Calculated properties

Cu4BiAs3S4 in Pm; GGA-PBEsol; lattice constant a: 5.413 Å; unit-cell parameter b: 3.860 Å; c-axis length: 11.49 Å; volumetric mass density: 5.646 g/cm3; avg. NN distance r_NN: 2.290 Å; conventional-cell β: 90.01 deg
C49 HfSi₂ in Cmcm; GGA-PBEsol; lattice constant a: 3.654 Å; unit-cell parameter b: 14.38 Å; c-axis length: 3.636 Å [measured: a = 3.677, b = 14.55, c = 3.649 Å (X-ray diffraction, on the paper's own axes)]
TaMoSSe3 in P3m1, As substituting for Se (site 2 of 3), under +1% of biaxial strain in the (0001) plane, 8.33% As; PBE+D3(BJ); lattice constant a: 3.356 Å; c-axis length: 12.38 Å; avg. dopant–NN distance (3 neighbors): 2.613 Å; atomic volume change ΔΩ/Ω_0: -0.594 %
Sb₂S₃ in C2/m, bromine-for-sulfur substitution (Br_S) (3-fold site), sublattice concentration 1/18; PBE+D3(BJ); lattice constant a: 14.41 Å; unit-cell parameter b: 3.802 Å; c-axis length: 8.780 Å; avg. dopant–NN distance (3 neighbors): 2.996 Å; atomic volume change ΔΩ/Ω_0: 0.492 %